Formula; Space group; System; Theory; Remark; Calculated band gap [eV]; experiment
CrNbTe4; -; ultrathin sheet; PBE; -; 0.00; -
Sn3Ge5; Pm; at 2 GPa; vdW-DF-cx; -; 0.00; -
α-CsCl; Pm-3m; -; HSE06; -; 6.33; band gap 8.3 eV
NaAg3I4; P-43m; -; r2SCAN+D3(BJ); -; 2.29; -
rhombohedral ordered Ti0.5Zr0.5C; R-3m; -; PBE; -; 0.00; -
monoclinic AuSbTe2O8; P2; -; HSE06@PBE; -; 1.56; -
cubic TiO2; Fd-3m; -; GLLB-SC; -; 5.86; TiO2 (anatase, I41/amd): band gap 3.26 eV
tetragonal PbF4; I4/mmm; -; HSEsol; -; 3.64; -
tetragonal ordered Hf0.5Zr0.5O2; P-4m2; -; SCAN; -; 4.75; -
hexagonal DyZnTl; P6_3/mmc; -; PBEsol; -; 0.00; -
K3PCl6; Fm-3m; -; PBEsol; -; 2.92; -
cubic ZrCuHg2; F-43m; (001) biaxial strain, ε = +1%; r2SCAN; -; 0.00; -
monoclinic ordered GaP0.75As0.25; Cm; -; HSE06@PBE; -; 2.20; GaP0.75As0.25 (alloy, F-43m): band gap 2.12 eV (300 K, indirect, single-crystal epitaxial film, optical measurement)
orthorhombic InPtZn; Imma; +2.4% uniaxial strain parallel to [001]; r2SCAN; -; 0.00; -
rhombohedral TlInP2; R3m; (11-20) biaxial strain, ε = +2%; HSE06; doubtful: the step to a band edge, which was taken from another method's bands, may not hold here; 0.00; -
tetragonal ordered Hf0.25Zr0.75O2; P-4m2; +1.2% uniaxial strain parallel to [001]; PBE; -; 4.17; -
cubic NiCo2Te4; Fd-3m; -; LDA; -; 0.00; -
rhombohedral NaH6TeO6F; R3; -2.4% uniaxial strain parallel to [0001]; PBEsol; -; 3.58; -
trigonal HfSn2S2Se4; P3m1; -; LDA; -; 0.22; -
trigonal HfNb3Mo2C3; P3m1; -; PBEsol; -; 0.00; -
hexagonal ordered Ge1.5Si1.5N4; P-6; +2% axial strain along [0001] at fixed cross-section; HSE06@PBE; -; 4.11; -
tetragonal BaSrHf2O6; P4/mmm; -; PBEsol0; -; 5.78; -
As2Se3; -; ultrathin sheet; r2SCAN; -; 0.86; -
orthorhombic Ta2O5; Pmm2; -; PBE; -; 1.98; Ta2O5 (phase not stated): band gap 4.0 eV (approximate)